Formula, Symmetry, Case, Theory, Remark, Result, experimental value
MoP2, #36, "+2% biaxial strain in the (100) plane, other dimensions held", vdW-DF3-opt1, -, density of electronic states g(E) within roughly 0.2 eV on either side of the Fermi level 0.171 states/eV per atom; E_strain 16.00 meV/atom; average in-plane stress (σxx + σyy)/2 (tensile > 0) 8.329 GPa, -
GeO2, #46, "+2% uniaxial strain along [100], other dimensions held", PBEsol, -, calculated energy band gap 3.49 eV, "unstrained GeO2 (rutile, P42/mnm): band gap = 4.6 eV"
Au3Rb2CsAs2, #166, -, PBEsol, -, mean atomic volume 29.7 Å3/atom, -
Pt2HfS6, #148, -, rVV10, -, arithmetic mean of the Voigt and Reuss shear moduli 20.95 GPa; E_VRH 53.67 GPa; elastic stiffness constant C11 121.2 GPa; elastic stiffness constant C12 41.61 GPa; elastic stiffness constant C13 21.94 GPa, -
CdHg2ZnS4, Amm2, -, r2SCAN, -, mean atomic volume 24.1 Å3/atom, -
HfBaN2, #122, on the lattice of BaTiN2, r2SCAN, -, "nearest-neighbor distance averaged over all atoms 2.164 angstrom; ⟨dNN⟩ (Hf site, 4-fold coordination) 2.009 angstrom", -
InBPSb, #160, -1.5% uniaxial strain along [0001], vdW-DF3-opt1, -, E_strain 2.619 meV/atom; uniaxial tensile stress (negative in compression) -2.516 GPa, -
Si5C3, #121, -1.5% uniaxial strain along [001], PBEsol, -, calculated energy band gap 0.00 eV, -
Al2NP, #160, at 10 GPa, r²SCAN0, doubtful, calculated Eg (direct) 1.285 eV, -
ZnGa2STeSe2, P1, -, HSE06, -, calculated energy band gap 2.32 eV, -
BaMgZnGa2, I-4m2, +1% uniaxial strain along [110], MACE-MPA-0 (machine-learned potential), -, mean atomic volume 24.6 Å3/atom, -
TiWS2Te2, P-6m2, +2% uniaxial strain along [11-20], optPBE-vdW, -, largest atomic spin magnetic moment 0.111 Bohr magnetons; E_strain 3.366 meV/atom; uniaxial tensile stress (negative in compression) 2.280 GPa, -
Au3RbTe2, #164, -, HSE06, -, "elastic stiffness constant C13 7.48 GPa; elastic stiffness constant C33 8.62 GPa; elastic stiffness constant C44 7.82 GPa; ν_VRH 0.319; speed of sound (longitudinal, polycrystalline) 1.361 km/s; polycrystalline shear wave velocity 0.702 km/s", -
HgAu2GeTe4, #121, +1% uniaxial strain along [100], PBEsol, -, density of electronic states g(E) within roughly 0.2 eV on either side of the Fermi level 0.170 states/eV per atom; E_strain 0.224 meV/atom; uniaxial tensile stress (negative in compression) 0.253 GPa, -
Zr2NiSi2, P4/mbm, -, PET-OMat-S (machine-learned potential), -, bulk modulus B 143 GPa, -
NaH2N, #113, -, HSE06+D3(BJ), -, calculated energy band gap 4.28 eV, -
B1 TiC, -, -, SCAN, -, mean atomic volume 10.1 Å3/atom, volume = 10.13 Å³/atom (diffraction)
Zr2Ba2AsP, #74, -, r2SCAN, -, density of electronic states g(E) within roughly 0.4 eV on either side of the Fermi level 0.750 states/eV per atom, -
Ta5Nb3, P4/mmm, -, PBEsol, -, formation energy 0.00 eV/atom, -
AgNCO, #11, +1% biaxial strain in the (001) plane, HISS, -, calculated Eg (direct) 5.319 eV, -
IrCo3Sc2, #166, -, MACE-MPA-0 (machine-learned potential), -, formation energy -0.50 eV/atom, -
SrNiBr6, R-3m, on the lattice of RaNiBr6, r2SCAN, -, minimum optical phonon frequency ω_min at the Γ point (imaginary modes negative) -30.76 cm-1, -
MgZrIrIn, F-43m, +3% biaxial strain in the (001) plane, HSE06, -, calculated Eg (direct) 1.838 eV; E_strain 12.27 meV/atom; average in-plane stress (σxx + σyy)/2 (tensile > 0) 3.870 GPa, -
NbK2AsO6, #225, -, PBEsol, -, arithmetic mean of the Voigt and Reuss shear moduli 135.7 GPa; E_VRH 328.3 GPa; elastic stiffness constant C11 391.9 GPa; elastic stiffness constant C12 87.02 GPa; elastic stiffness constant C44 125.5 GPa, -